PET-MAD-S 1.6+D3(BJ) (machine-learned potential) gives SSeTeZn3 (Cm, No. 8) a formation energy from the elements of -0.80 eV atom⁻¹.
WC gives Co6Ge4Si2Zr (P-6m2, No. 187) a formation energy from the elements of -0.49 eV atom⁻¹.
PBE0@PBE gives a (100)-oriented boron thiophosphate surface (I-4, No. 82) (13.2 Å film) a calculated minimum direct energy gap of 4.032 eV. When bulk BPS4 (alloy, Ibam) is measured, the band gap is 3.3 eV (UV-vis-NIR spectroscopy).
EAM (force field) gives a (001)-oriented Al5Cu surface (P2/m, No. 10) (20.0 Å film) a surface energy σ of 0.92 J/m².
PET-OMat-S (machine-learned potential) gives the (11-20) surface of wurtzite MgO (P63mc) (16.5 Å film) a surface energy σ of 1.35 J/m². Measurements on MgO (Fm-3m) find a mean surface energy of 1 J/m² (298 K, in vacuum).
SevenNet-l3i5 (machine-learned potential) predicts that ordered Ga0.6Al0.4P0.6As0.4 (Imm2, No. 44) has a Hill-averaged shear modulus GH of 35.97 GPa and a Hill-averaged Young's modulus of 92.52 GPa.
DFT (r2SCAN) gives a neutral C interstitial in Ti5Se4 (I4/m) (27-atom cell) a density of states within about 0.4 eV of the Fermi energy of 0.633 states/eV per atom.
DFT (LDA) gives a nanosheet of Sb2SeTe2 (R3m, No. 160) (2 layers) (remark: doubtful) an IP of 5.42 eV.
PET-OMat-S (machine-learned potential) predicts that a (010)-oriented ordered AlP0.75As0.25 surface (Cm, No. 8) (3.9 Å film) has a surface energy σ of 0.66 J/m².
DFT (r2SCAN) predicts that a (001)-oriented Bi2In2Ni3 surface (C2/m, No. 12) (15.4 Å film) has a density of states within about 0.2 eV of the Fermi energy of 0.573 states/eV per atom.
DFT-PBE gives the (11-20) surface of B2NP (R3m) (8.7 Å film) an electron affinity (EA) of 4.58 eV.
DFT-PBEsol predicts that a (110)-oriented LiPtSc2 surface (Fm-3m, No. 225) (6.9 Å film) has a density of states within about 0.2 eV of the Fermi energy of 1.202 states/eV per atom.
DFT-PBE gives a nanosheet of germanium(II) selenide an IP of 4.57 eV.
DFT-PBEsol gives the Va_O⁰ defect (next to 1 Mg and 3 Zn) in ordered Mg0.5Zn0.5O (P3m1, No. 156) (36-atom cell, from the pure elements) a defect formation enthalpy ΔHf of 4.34 eV.
PBE+D3(BJ) predicts that a sheet of FeVS2Te2 (Cm) (2 layers) has an energy of cleavage of 0.71 J/m².
DFT (r2SCAN) gives a sheet of ZrTiSn2S8 a ΔE_mix vs. isostructural 2D ZrSnS4 and 2D TiSnS4 of 3.758 meV atom⁻¹.
DFT-PBE predicts that the Cu_i⁰ defect in alpha-elemental tin (Fd-3m, No. 227) (32-atom cell, from the pure elements) (remark: doubtful) has a defect formation enthalpy ΔHf of 1.16 eV.
PET-OMAD-S (machine-learned potential) predicts that a nanosheet of ordered SnTe0.25S1.25Se0.5 has a formation energy from the elements of -0.35 eV atom⁻¹.
DFT (r2SCAN) gives AlGa4InP6 (R3, No. 146) a unit-cell edge length a of 6.753 Å and a c of 19.28 Å.
optB86b-vdW gives a (110)-oriented AgCuPtZn surface (Pmm2, No. 25) (6.7 Å film) (remark: doubtful: the k-mesh, or the interpolation on it, may be too coarse) a work function of 5.03 eV.
BLYP gives a nanosheet of ordered W0.5Mo0.5Se2 (Pmmn, No. 59) (2 layers) an IP of 4.77 eV.
MACE-MPA-0 (machine-learned potential) gives the C_N defect in AlAsGaN (P3m1, No. 156) (1 in 9) an energy of substitution of 2.15 eV.
DFT (r2SCAN) gives CdP2 (Pna21) a unit-cell edge length a of 9.936 Å, a b-axis length of 5.429 Å and a c of 5.193 Å. As measured, CdP2 (Pna21) has a = 9.9, b = 5.408, c = 5.171 Å (diffraction, on the paper's own axes).
DFT-PBE predicts that the (110) surface of KRbAu2 (Fm-3m) (11.6 Å film) has a surface energy σ of 0.16 J/m².
HSEsol gives a (11-20)-oriented 2H-silver cobaltite surface (P6_3/mmc, No. 194) (5.8 Å film) (remark: doubtful: the step to a band edge, which was taken from another method's bands, may not hold here) a calculated minimum direct energy gap of 2.194 eV.
RPBE gives the (0001) surface of FeRu3 (P63/mmc) (10.4 Å film) (remark: doubtful) a density of states within about 0.2 eV of the Fermi energy of 1.329 states/eV per atom.
MACE-MPA-0 (machine-learned potential) gives a (110)-oriented B2CoMnNi2 surface (Fmm2, No. 42) (5.4 Å film) a surface energy σ of 2.57 J/m².
MACE-MPA-0+D3(BJ) (machine-learned potential) gives a (10-10)-oriented InO3Sc surface (P6_3/mmc, No. 194) (9.0 Å film) a surface energy σ of 1.36 J/m².
HSE06@PBE predicts that the Va_Se⁰ defect in ordered TlGaSe0.5Te1.5 (Fmm2, No. 42) (32-atom cell) has a calculated maximum bandgap in the neighbourhood of the Fermi energy of 0.558 eV and a calculated E_gap (HOMO-LUMO) of 0.558 eV.
DFT-PBEsol predicts that the Bi_Ge defect (site 2 of 5) in ordered Ge2.5Si0.5N4 (Pm, No. 6) (1 in 10) (remark: doubtful) has a net μ_spin per cell of 0.500 μ_B and a max. atomic spin moment ms of 0.092 μ_B.
DFT-PBE predicts that a (010)-oriented ordered Cd0.5Zn0.5O surface (Cm, No. 8) (6.8 Å film) has an IP of 5.77 eV.
DFT (r2SCAN) gives the (001) surface of LiScO2 (P41212) (4.9 Å film) a mean NN distance of 1.900 Å, a film thickness (nucleus to nucleus) of 3.464 Å and a min. internuclear distance of 1.848 Å.